r²SCAN+rVV10 predicts that Cr3Te4 (R-3m) has a volume of 25.1 Å³/atom.
DFT-r2SCAN gives Na2Ta6B3S6 (P-31m, No. 162) a volume of 16.7 Å³/atom.
DFT-PBE predicts that actinium oxyiodide (AcOI) (P4/nmm, No. 129) has a volume of 31.9 Å³/atom.
r²SCAN+rVV10 gives Rb2AgSe2 (I4/mmm, No. 139) a volume of 31.2 Å³/atom.
DFT-PBE gives Rb2CuAlCl6 (C2, No. 5) a volume of 37.0 Å³/atom.
r²SCAN+rVV10 gives CsCuS (Cmcm, No. 63) a volume of 30.6 Å³/atom.
r²SCAN+rVV10 gives Sr2Mn2SbAs3 (Pmn21) a volume of 24.1 Å³/atom.
r²SCAN+U gives K2MnPdF6 (P4/mmm, No. 123) a volume of 15.1 Å³/atom.
DFT-r2SCAN gives TaIrP (Pnma, No. 62) a volume of 14.3 Å³/atom.
DFT-r2SCAN predicts that MgNiGe (Imma, No. 74) has a volume of 14.6 Å³/atom. In experiments on MgNiGe (Pnma), the volume is 15.25 Å³/atom (293 K, diffraction).
DFT-r2SCAN gives LiOs (P-6m2, No. 187) a volume of 13.6 Å³/atom.
r²SCAN+U+rVV10 gives Cr2XeF10 (P-1, No. 2) a volume of 14.5 Å³/atom.
DFT-HSE06 gives orthorhombic lithium thiogallate a volume of 20.1 Å³/atom. Measurements on LiGaS2 (Pna21) find a volume of 20.01 Å³/atom (diffraction).
r²SCAN+U gives CoMn4Cr3F20 (P-1) a volume of 12.9 Å³/atom.
DFT-r2SCAN gives HeK4ZnAs2 (R-3m, No. 166) a volume of 32.0 Å³/atom.
DFT-PBE gives NdTaS3 (Pma2, No. 28) a volume of 20.8 Å³/atom.
r²SCAN+D4 predicts that lithium bromide (LiBr) (R-3m, No. 166) has a volume of 25.4 Å³/atom. In the lab, LiBr (Fm-3m) shows a volume of 20.81 Å³/atom (diffraction).
DFT-r2SCAN gives magnesium nitride chloride (Mg2NCl) (R-3m, No. 166) a volume of 13.9 Å³/atom.
DFT-r2SCAN gives Heusler Co2HfSn (Fm-3m, No. 225) a volume of 15.1 Å³/atom. In the lab, it shows a volume of 15.03 Å³/atom (diffraction).
DFT-HSE06 gives TlMo2F7 (Fm-3m, No. 225) a volume of 14.0 Å³/atom.
r²SCAN+rVV10 gives Cs2TlBiAs2 (Cmcm) a volume of 34.6 Å³/atom.
DFT-r2SCAN gives LiBC3 (Fmmm, No. 69) a volume of 8.6 Å³/atom.
r²SCAN+rVV10 predicts that vanadium(III) oxyfluoride (VOF) (P21/c, No. 14) has a volume of 10.0 Å³/atom.
DFT-PBEsol predicts that Ti6Sn2N (P-3m1) has a volume of 15.7 Å³/atom.
HSEsol gives Ag2CdI4 (I-42m) a volume of 37.3 Å³/atom.
DFT-r2SCAN predicts that calcium borohydride (Ca(BH4)2) (P-4m2, No. 115) has a volume of 9.0 Å³/atom.
r²SCAN+U predicts that Ca5Mn4O10 (C2, No. 5) has a volume of 12.7 Å³/atom.
DFT-r2SCAN predicts that Cs2AgAuO2 (Fmmm, No. 69) has a volume of 27.1 Å³/atom.
DFT-r2SCAN predicts that NaZnBeF5 (C2/c) has a volume of 11.4 Å³/atom.
r²SCAN+U predicts that LiCaVO4 (Cmcm, No. 63) has a volume of 12.7 Å³/atom.
DFT-r2SCAN gives Sc2RhSn6 (Cmmm, No. 65) a volume of 22.9 Å³/atom.
DFT-r2SCAN predicts that PdZrF6 (R-3) has a volume of 15.4 Å³/atom.